{"formula": "Rb2Pd3Se4", "sg": "Fddd", "xc": "DFT-r2SCAN", "cell volume per atom [A^3/atom]": 27.4}
{"formula": "NdPt2O4", "sg": "P42/mmc", "xc": "r2SCAN+rVV10", "largest plasma energy ħω_p along any direction [eV]": 4.14, "difference between the maximum and minimum plasma frequencies [eV]": 3.25}
{"formula": "RbMo2SbO8", "sg": "P2/c", "xc": "r2SCAN+rVV10", "cell volume per atom [A^3/atom]": 15.8}
{"formula": "2H-MoSe2", "sg": "P63/mmc", "xc": "r2SCAN+rVV10", "net magnetic moment μ [μB per atom]": 0.00}
{"formula": "ThNiSi2", "sg": "Cmcm", "xc": "DFT-PBEsol", "mean linear thermal expansion coefficient at room temperature (full QHA, PBEsol) [×10⁻⁶ K⁻¹]": 8.8, "fraction of the positive thermal expansion canceled by negative-Grüneisen modes at room temperature (PBEsol) [%]": 0.0}
{"formula": "RbKCl2F2", "sg": "I4mm", "xc": "r2SCAN+rVV10", "bulk modulus K [GPa]": 26}
{"formula": "NaBiTi2O6", "sg": "P1", "xc": "DFT-r2SCAN", "ρ [g/cm3]": 5.98, "ΔE vs. competing phases [meV per atom]": 12, "cohesive energy per atom [eV atom⁻¹]": 5.62, "experimental value": "Na0.5Bi0.5TiO3 (alloy, rhombohedral perovskite, R3c): density = 6.01 g/cm³ (ceramic, X-ray density, powder XRD Rietveld)"}
{"formula": "BaZnO2", "sg": "C2/c", "xc": "DFT-r2SCAN", "net magnetic moment μ [μB per atom]": 0.00}
{"formula": "Zn2TiGeN4", "sg": "I-4", "case": "temperature: 300", "xc": "Boltzmann equation in PET-MAD, on a structure that the potential relaxed and DFT didn't", "relative weight of the Wigner coherence term in κ_lat at room temperature (BTE with an ML interatomic potential) [%]": 0.0, "fractional four-phonon scattering rate Γ4/Γ_tot of heat-carrying phonons at room temperature from the Boltzmann transport equation (BTE) using an ML interatomic potential [%]": 3, "cutoff MFP giving half of the total lattice thermal conductivity at room temperature by the BTE with a machine-learned force field [nm]": 216.7}
{"formula": "YInTe3", "sg": "P-3m1", "xc": "optB86b-vdW", "computed energy gap [eV]": 0.00}
{"formula": "Li3AlAs2", "sg": "Ibam", "xc": "an independent-particle absorption spectrum (r2SCAN, shifted to HSE06's gap)", "independent-particle electronic dielectric constant": 8.06, "static birefringence Δn (IPA)": 0.164, "n(0) (IPA)": 2.84, "polarization-dependent absorption edge shift [eV]": 0.14, "computed optical absorption edge minus bandgap [eV]": 0.76}
{"formula": "HfCo3BeB", "sg": "P-6m2", "xc": "DFT-r2SCAN", "formation energy per atom [eV atom⁻¹]": -0.35}
{"formula": "perovskite-type RbNbO3", "sg": "Amm2", "xc": "DFT-HSE06", "static dielectric constant": 36.8, "experimental value": "static permittivity = 76 (powder, 200 K, dielectric measurement)"}
{"formula": "Li8CeO6", "sg": "R-3", "xc": "DFT-HSE06", "computed minimum direct band gap [eV]": 4.59}
{"formula": "ThO2", "sg": "Fm-3m", "xc": "DFT-HSE06", "computed energy gap [eV]": 6.13, "experimental value": "band gap = 5.4 eV (fluorite (cubic), single crystal, spectroscopic ellipsometry)"}
{"formula": "SrFeAsH", "sg": "P4/nmm", "xc": "DFT-r2SCAN", "computed energy gap [eV]": 0.30}
{"formula": "NaTiO(PO4)", "sg": "P21/c", "xc": "DFT-r2SCAN", "formation energy per atom [eV atom⁻¹]": -2.81}
{"formula": "Mg2VN3", "sg": "Cmc21", "xc": "evGW0 from r2SCAN", "minimum direct band gap (evGW0) [eV]": 4.05}
{"formula": "Ag3Pt2(CN)7", "sg": "P1", "case": "no spin", "xc": "DFT-r2SCAN", "computed energy gap [eV]": 2.62}
{"formula": "BaPb2O3", "sg": "R-3m", "xc": "DFT-r2SCAN", "averaged effective mass of the heavier carrier type (electron or hole) [m0]": 0.44}
{"formula": "KYI3", "sg": "P6322", "xc": "r2SCAN+rVV10", "formation energy per atom [eV atom⁻¹]": -1.49}
{"formula": "LaRhBe4Si2", "sg": "P4/mmm", "xc": "r2SCAN+rVV10", "cell volume per atom [A^3/atom]": 14.5}
{"formula": "α-CsPbI3", "sg": "Pm-3m", "xc": "DFT-r2SCAN", "electron band mass [m0]": 0.22}
{"formula": "312 MAX phase Hf3SnC2", "xc": "r2SCAN, for the best-conducting or the mean polarisation", "remark": "above a zero of ε1 at 1.10 eV that is too damped to count", "lowest plasmon excitation energy (polarization-averaged or polarized along the best-conducting direction) [eV]": 19.45}